| Compound | Space group | Case | Functional | Remark | Volume [Å³ per atom] | experimental value |
|---|---|---|---|---|---|---|
| Au3In2Sn | C2/m | - | DFT-PBE | doubtful: it relaxed to a cell whose proportions differ from the given one's by over 8% | 22.1 | - |
| InGaAlN3 | P3m1 | - | DFT-r2SCAN | - | 12.4 | - |
| Ga2AlPAs2 | P3m1 | (11-20)-plane biaxial strain: -1.5% | DFT-PBEsol | - | 21.4 | - |
| cubic perovskite PTO | - | starting symmetry: Pmmm | SCAN | - | 12.2 | PbTiO3 (P4mm): volume = 12.63 Å³/atom (diffraction) |